Computed values

SiAs (I4mm), on the lattice of GeAs by HISS -> calculated electronic band gap 0.0 eV [lab value: unstrained SiAs (C2/m): band gap = 1.45 eV (powder, diffuse reflectance)]
BaSrCaWO6 (Cm) by HSE -> calculated electronic band gap 4.6 eV
ZnBeGe2As4 (I-4) by HSE -> calculated electronic band gap 1.3 eV
CsAgO2 (C2/c) by HSE -> calculated electronic band gap 2.8 eV
CdCs2Cl2Br2 (I4/mmm) by WC -> calculated electronic band gap 2.9 eV
LaAu2Zn2 (I4/mmm), +0.5% uniaxial strain along [001] by vdW-DF-cx -> calculated electronic band gap 0.0 eV
BiLuSr2O6 (Fm-3m) by HSE -> calculated electronic band gap 3.8 eV
In2Al3N5 (R-3m), at 5 GPa by HSE -> calculated electronic band gap 3.7 eV
HfRb2I6 (R-3) by GW (G0W0@PBEsol) -> calculated electronic band gap 3.9 eV
Al3InP3Sb (P3m1), on the lattice of InAl3P3As by rVV10 -> calculated electronic band gap 0.3 eV
SnHfZn2Mg2O8 (C2/m) by HSE12 -> calculated electronic band gap 4.9 eV
CdMgSe2 (P-4m2), +1.5% biaxial strain in the (100) plane, other dimensions held by HSE -> calculated electronic band gap 2.2 eV